Calculated properties

According to r²SCAN, YbLuO3 (R3c) has a theoretical VBM–CBM gap of 0.81 eV.
At the an optimally tuned hybrid with spin-orbit coupling level, SrN6 (#97) shows a theoretical VBM–CBM gap of 6.96 eV.
According to HSE, LuNaSe2 (#194) has a theoretical VBM–CBM gap of 2.61 eV.
According to an optimally tuned hybrid with spin-orbit coupling, ZnKP (#194) has a theoretical VBM–CBM gap of 1.96 eV.
At the r2SCAN+rVV10 level, AgAuI2 (C2/m) shows a theoretical VBM–CBM gap of 1.89 eV.
At the HSE level, In5TlS8 (#12) shows a theoretical VBM–CBM gap of 2.60 eV.
At the HSE level, GaScBi2O6 (#8) shows a theoretical VBM–CBM gap of 3.22 eV.
At the an optimally tuned hybrid level, Ti3ScN5 (#8) shows a theoretical VBM–CBM gap of 1.79 eV.
According to HSE, AlOHF2 (#9) has a theoretical VBM–CBM gap of 8.00 eV.
When Hg3Tl2Se4 (C2/c) is measured, the optical gap is 1.57 eV (at an unstated temperature). According to HSE, Hg3Tl2Se4 (#21) has a theoretical VBM–CBM gap of 1.22 eV.
At the DD-r2SCANH with spin-orbit coupling level, ordered Cs0.5K0.5CaF3 (#44) shows a theoretical VBM–CBM gap of 12.13 eV.
At the r2SCAN+rVV10 level, Zr2HfSe4S2 (#12) shows a theoretical VBM–CBM gap of 0.77 eV.
At the HSE level, Y2TeSe2 (#12) shows a theoretical VBM–CBM gap of 1.34 eV.
Experiment gives HfSiO4 (amorphous) a band gap of 6.0 eV. According to HSE, zircon-type HfSiO4 has a theoretical VBM–CBM gap of 7.24 eV.
At the r2SCAN+D4 level, Si3N2H3Cl11 (#146) shows a theoretical VBM–CBM gap of 3.80 eV.
According to HSE, CrMg3N4 (#62) has a theoretical VBM–CBM gap of 2.59 eV.
In the lab, In2ZnSe4 (I-4) shows a band gap of 1.82 eV (defect chalcopyrite, 298 K). According to DD-RSH-CAM with spin-orbit coupling, defect chalcopyrite In2ZnSe4 has a theoretical VBM–CBM gap of 2.20 eV.
According to HSE, KCsGeI6 (#82) has a theoretical VBM–CBM gap of 0.68 eV.
In experiments on GaSe (P63/mmc), the band gap is 2.0 eV. At the DD-r2SCANH with spin-orbit coupling level, β-GaSe (#194) shows a theoretical VBM–CBM gap of 2.23 eV.
According to rev-vdW-DF2, SmHoIn2O6 (Amm2) (remark: 4f levels left out) has a theoretical VBM–CBM gap of 2.50 eV.
At the HSE level, Ti2Th2Sb2O3 (#139) shows a theoretical VBM–CBM gap of 0.00 eV.
At the HSE level, BaZnO2 (P63/mmc) shows a theoretical VBM–CBM gap of 3.89 eV.
According to HSE, U2Y2S3 (#166) has a theoretical VBM–CBM gap of 0.00 eV.
According to HSE, AgCs2As (#63) has a theoretical VBM–CBM gap of 1.66 eV.